DFT results

According to DFT-LDA, triclinic Y2Ga2AlInN6 [P1] (-1.5% uniaxial strain along [001]) has a volume of 13.3 Å³ per atom.

According to LDA+U, hexagonal NbAu2 [P6/mmm] (at 3 GPa) has a volume of 16.3 Å³ per atom. As measured, NbAu2 (P6/mmm) at ambient pressure has a volume of 16.69 Å³/atom (diffraction).

According to DFT (PBE), trigonal CdZnSeTe [P3m1] has a volume of 29.5 Å³ per atom.

According to MACE-MPA-0 (machine-learned potential), BaSrTi2O6 [I4mm] has a volume of 12.9 Å³ per atom.

At the PET-OMat-S (machine-learned potential) level, trigonal Mn3HgSTe3 [P3m1] shows a volume of 30.6 Å³ per atom.

According to PET-MAD-S 1.6 (machine-learned potential), La2Zr2O7 pyrochlore has a volume of 14.3 Å³ per atom. As measured, it has a volume of 14.26 Å³/atom (diffraction).

At the PET-OMAD-S+D3(BJ) (machine-learned potential) level, CdZnGe4O10 [Amm2] (-0.8% biaxial strain in the (001) plane) (remark: doubtful: it relaxed to a cell whose proportions differ from the given one's by over 8%) shows a volume of 11.1 Å³ per atom.

According to PBE+rVV10L, tetragonal ScCu2 [I4/mmm] has a volume of 15.1 Å³ per atom.